DFT results

Task: estimate the PET-OMat-S+D3(BJ) (machine-learned potential) result for O6Si2Ti in C222, No. 21 (+3% biaxial strain parallel to (001), zero out-of-plane strain).
Answer: energy relative to the unstrained structure 19.52 meV atom⁻¹ and mean in-plane stress (negative in compression) 6.368 GPa

Task: estimate the PET-MAD-S 1.6+D3(BJ) (machine-learned potential) result for 10H-ZnS in P63mc.
Answer: cell volume per atom 19.3 Å^3/atom
In the lab, it shows a volume of 19.76 Å³/atom (10-layer polytype, diffraction).

Q: What does PBE give for Ga2N4ScY in Cm, No. 8 (at a pressure of 9 GPa)?
A: The a-axis length is 10.39 Å, the lattice constant b is 3.120 Å, the unit-cell edge length c is 5.560 Å, the ρ_calc is 6.114 g/cm^3, the mean nearest-neighbour distance is 2.107 Å and the distance from nitrogen to the closest atom in its first coordination shell is 2.017 Å.

Q: What does PET-MAD-S 1.6 (machine-learned potential) give for Sn4C3Ge in Amm2?
A: The bulk modulus K is 94 GPa.